Simulation summary

Calculations on magnesium beryllium nitride (MgBe2N2) [P-3m1] with hybrid DFT (HSE06) yield a theoretical lowest direct band-gap energy E_dir of 6.637 eV. Calculations on ordered In0.5Al2.5As2Bi [P3m1] (in the unit cell of InAl5As4Sb2) with hybrid DFT (HSE06) yield a theoretical electronic band gap of 0.0 eV. Calculations on Ag2CuAsSe4 [I-4] with SevenNet-0 (machine-learned potential) yield an elastic stiffness constant C44 of 8.97 GPa, a Poisson's ratio from the Hill-averaged bulk and shear moduli of 0.427, a v_L (polycrystal) of 3.181 km s⁻¹, a polycrystalline transverse sound velocity of 1.135 km s⁻¹ and a θ_D^el of 130.9 K. Calculations on In4NPAs2 [R3m] with hybrid DFT (HSE06) yield a theoretical electronic band gap of 0.0 eV. In the lab, VB (Cmcm) shows a volume of 9.16 Å³/atom (295 K, diffraction). Calculations on vanadium boride (VB) [Pnma] with PET-OMat-S (machine-learned potential) yield a cell volume per atom of 9 Å³ per atom. With DFT (r2SCAN), we obtain for tin germanide (SnGe5) [Imm2] (biaxial ε_∥ = +1.5%, (010) plane) a cell volume per atom of 25 Å³ per atom. Calculations on LiCd2AlO4 [I-42m] with DFT (PBEsol) (remark: without LO-TO splitting) yield a top zone-centre optical mode of 675 cm⁻¹. With PET-OMAD-S (machine-learned potential), we obtain for copper zinc aluminum sulfide (CuZn2AlS4) [I-42m] a bulk modulus K of 81 GPa.